Computed values

[HSEsol] As1 Ca1 Cd1 Na1 [F-43m]: cell volume per atom = 23.7 Å³ per atom
[PBEsol] C2 Cd1 N4 Zn1 [R-3m], 1 + 1 superlattice: B0 = 108 GPa
[r2SCAN+D3(BJ)-ATM+SOC] orthorhombic Bi2SiO5 [Cmc21], -3% uniaxial strain along [100], other dimensions held: E_strain = 5.185 meV/atom, uniaxial normal stress (compression negative) = -4.085 GPa
[r2SCAN+D3(BJ)] Ca1 Cl2 N2 [C2/m], +0.8% biaxial strain in the (001) plane (remark: without LO-TO splitting): ω_max(Γ) = 2410 1/cm
[mTASK] Ag1 Br1 Cl3 In1 [P1] (remark: doubtful): orientationally averaged effective hole mass (harmonic average) = 2.875 mₑ
[PBEsol] H6 Ir1 K1 Pb1 [P3m1]: cell volume per atom = 12.9 Å³ per atom
[BEEF-vdW] Ge2 Hf1 O8 Zr1 [I-4]: electron effective mass = 0.86 mₑ
[HSE06] inverse Heusler Fe2CoSi, +0.75% biaxial strain in the (001) plane: computed energy gap = 0.00 eV
[RPA@PBEsol] Ga1 Ni1 Pd1 Ti1 [F-43m] (remark: doubtful: it includes the strain energy of another functional's geometry): enthalpy of formation = -0.60 eV per atom
[r2SCAN] TiSb2 [I4/mmm]: 300 K lattice-scattering resistivity in the basal plane = 36.23 μΩ-cm, c-axis resistivity due to electron-phonon scattering at room temperature = 43.74 μΩ-cm, λep = 0.866, electron mean free path λ (300 K) = 3.461 nm
[HSE06] B20 RuGe [P213], +2.25% biaxial strain in the (111) plane: computed energy gap = 0.58 eV; vs experiment: unstrained RuGe (B20 cubic, P213): band gap 0.15 eV (ceramic, electrical resistivity)
[PET-OMat-S (machine-learned potential)] Al4 As1 Ga1 P4 [Imm2]: B0 = 78 GPa